Simulation summary

At the PET-OMat-S (machine-learned potential) level, Cu$_2$ZnSnS$_2$Se$_2$ (P1) shows a volume of 22.0 Å³ per atom.
At the r2SCAN meta-GGA level, Nb$_4$VC$_4$ (I4/m) shows a volume of 11.9 Å³ per atom.
At the r2SCAN meta-GGA level, Y$_6$CuAuAl$_4$ (I4/mmm) shows a volume of 23.1 Å³ per atom.
At the DFT (PBEsol) level, V (Im-3m) shows a volume of 13.0 Å³ per atom. Measurements on it find a volume of 13.85 Å³/atom (300 K, diffraction).